Computed values

EAM (force field) gives tetragonal Pt2PdFe9 (space group #123) (-1% uniaxial strain along [001]) a volume of 12.2 Å³ per atom.
hybrid DFT (HSE06) gives orthorhombic Al5Sb3Te3 (space group #25) a volume of 30.9 Å³ per atom.
MS0 gives dhcp Co (space group #194) a volume of 11.0 Å³ per atom. Experimentally, Co (Fm-3m) has a volume of 11.13 Å³/atom (291 K, diffraction).
DFT (r2SCAN) gives trigonal In2AlN2As (space group #156) a volume of 17.5 Å³ per atom.
r²SCAN+SOC gives tetragonal RuSn2 (space group #140) a volume of 19.6 Å³ per atom. As measured, it has a volume of 19.37 Å³/atom (diffraction).
DFT (r2SCAN) predicts that trigonal InAl2N2As (space group #156) has a volume of 15.8 Å³ per atom.
DFT (PBEsol) predicts that TlPbIBr2 (space group Cmc21) has a volume of 35.5 Å³ per atom.
HSE03 gives tetragonal YTiMoIr2 (space group #119) a volume of 19.1 Å³ per atom.
DFT (r2SCAN) predicts that rhombohedral FeCo (space group #166) (remark: doubtful: it relaxed to a cell whose proportions differ from the given one's by over 8%) has a volume of 11.5 Å³ per atom. In the lab, FeCo (Pm-3m) shows a volume of 11.66 Å³/atom (diffraction).
SevenNet-l3i5 (machine-learned potential) predicts that ZrCo5 (space group F-43m) (-1.2% uniaxial strain along [111]) has a volume of 12.7 Å³ per atom.
DFT (r2SCAN) predicts that orthorhombic Ti3Ta3Si4 (space group #38) has a volume of 15.3 Å³ per atom.
SevenNet-0 (machine-learned potential) gives rhombohedral Zr3TaV8 (space group #160) a volume of 16.2 Å³ per atom.
DFT (PBEsol) predicts that trigonal Ni3CuAl2 (space group #156) (-2.4% biaxial strain in the (11-20) plane) has a volume of 11.5 Å³ per atom.
SCAN+rVV10 predicts that isoferroplatinum (FePt3) (-0.8% biaxial strain in the (001) plane) (remark: not the ground state) has a volume of 14.0 Å³ per atom. When unstrained FePt3 (Pm-3m) is measured, the volume is 14.42 Å³/atom (diffraction).
hybrid DFT (HSE06) gives orthorhombic SrSnO3 (space group #74) a volume of 13.2 Å³ per atom. As measured, SrSnO3 (Pnma) has a volume of 13.07 Å³/atom (diffraction).
DFT (PBEsol) predicts that Nb3TaMo4 (space group P4/mmm) has a volume of 16.3 Å³ per atom.
rVV10 gives C4Cl3CoO4Si (space group R3) (-0.75% uniaxial strain along [11-20]) a volume of 18.7 Å³ per atom.
DFT (PBEsol) gives LaPtAlGe (space group Cmcm) (+2% uniaxial strain along [010]) a volume of 20.7 Å³ per atom.
non-SCC DFTB (tight binding) gives orthorhombic SiO2 (space group #19) (+1% biaxial strain in the (001) plane) a volume of 13.8 Å³ per atom. In the lab, unstrained SiO2 (P212121) shows a volume of 15.57 Å³/atom (diffraction).
r²SCAN+D3(BJ) predicts that monoclinic SiSe2 (space group #14) has a volume of 27.1 Å³ per atom. Experiment gives SiSe2 (Ibam) a volume of 28.28 Å³/atom (diffraction).
DFT (r2SCAN) predicts that Cu2InAlSe4 (space group Fmm2) has a volume of 23.0 Å³ per atom.
MACE-MPA-0 (machine-learned potential) gives TiRh2Al (space group Fm-3m) a volume of 14.2 Å³ per atom.
DFT (r2SCAN) gives TaGeW2Si2 (space group Amm2) (at 15 GPa) a volume of 14.1 Å³ per atom.
TPSS predicts that L12 TiPt3 (space group Pm-3m) has a volume of 15.1 Å³ per atom. In the lab, TiPt3 (Pm-3m) shows a volume of 14.80 Å³/atom (diffraction).